DFT results

Calculations on a Nb3AsP2(010) slab (Imm2) (5.1 Å thick film) with PBE yield a surface energy per unit area of 2.42 J m⁻². With PBEsol, we obtain for a sheet of Zr3ClF5 an average nearest-neighbor distance ⟨d_NN⟩ of 2.269 Å, a height difference Δz between the highest and lowest atoms of 3.221 Å, a unit-cell parameter a of 5.354 Å, a mean bond length at the Cl site for 3-fold coordination of 2.580 Å and a mean bond length at the F site for 3-fold coordination of 2.236 Å. Calculations on substitutional boron in a sheet of carbon (substitution level 1/54) with PBE yield a unit-cell parameter a of 2.473 Å, a height difference Δz between the highest and lowest atoms of 0.000 Å, a mean dopant-site bond length (CN = 3) of 1.489 Å and a relative change in area per atom of 0.560 %. Calculations on a neutral vacant phosphorus site in SnInPBr (R3m) (28-atom cell, chemical potentials of the pure elements) with r2SCAN (remark: doubtful: it includes the strain energy of another functional's geometry) yield a formation enthalpy of 0.41 eV. Calculations on a (001) thin film of indium phosphide (roughly 14 angstroms thick) with PBE yield a work function of 4.60 eV. Calculations on the (010) surface of Sc2GeHfO7 (Cm) (13.2 Å film) with HSEsol yield a calculated energy band gap of 5.55 eV. With MACE-MPA-0 (machine-learned potential), we obtain for In substituting for Ge (site 3 of 3) in Ge3Si3N8 (Cc) (1 in 6) a substitutional energy of 2.18 eV. With PW91, we obtain for a Cd2Au3(001) slab (C2/m) (14.2 Å thick film) a surface energy per unit area of 1.00 J m⁻². With r²SCAN+D3(BJ)-ATM, we obtain for N substituting for O (5-fold site) in SrRuO3 (Imma) (1 in 18) (remark: doubtful: it includes the strain energy of another functional's geometry) a substitutional energy of 2.67 eV. With PBEsol, we obtain for a neutral lanthanum-on-iron antisite in FeLaSi (P4/nmm) (cell size N_atoms = 24) a mean radial shift ⟨Δr⟩ of the defect's first neighbours (negative if inward) of 0.437 Å and a max. displacement of host atoms of 0.473 Å. Experimentally, In0.5Al0.5P (alloy, F-43m) has a smallest direct gap of 2.69 eV (film, 5 K). Calculations on a CuPt-type In0.5Al0.5P(11-20) slab (8.1 Å thick film) with PBEsol yield a calculated energy band gap of 1.44 eV. Calculations on ordered Nb0.25Ta0.75O2 (P4/mmm) with RPBE (remark: doubtful) yield an electronic DOS in a window of about ±0.4 eV centered on the Fermi energy of 0.871 states/eV per atom. Calculations on I substituting for S (next to 1 Pt and 2 Zr) in a sheet of ZrPtS2Se2 (12.5% I) with PBE (remark: doubtful: the moment doesn't fit the electron count, so bands are partly filled on this k-mesh) yield a calculated widest band gap in the vicinity of the Fermi level of 0.475 eV and a calculated highest occupied to lowest unoccupied eigenvalue gap of 0.000 eV. Calculations on a neutral vacant boron site (site 2 of 2) in boron nitride (P-6m2) (cell size N_atoms = 36) with r2SCAN yield a total magnetic moment per cell of 2.999 μ_B and a maximum spin magnetic moment on a single atom of 0.598 μ_B. With PBE, we obtain for a Sn2PbBaO6(100) slab (I-42m) (5.8 Å thick film) an EA of 2.93 eV. With PET-MAD-S 1.6 (machine-learned potential), we obtain for Ga5InN6 (Pm) a ΔE_f of -0.54 eV atom⁻¹.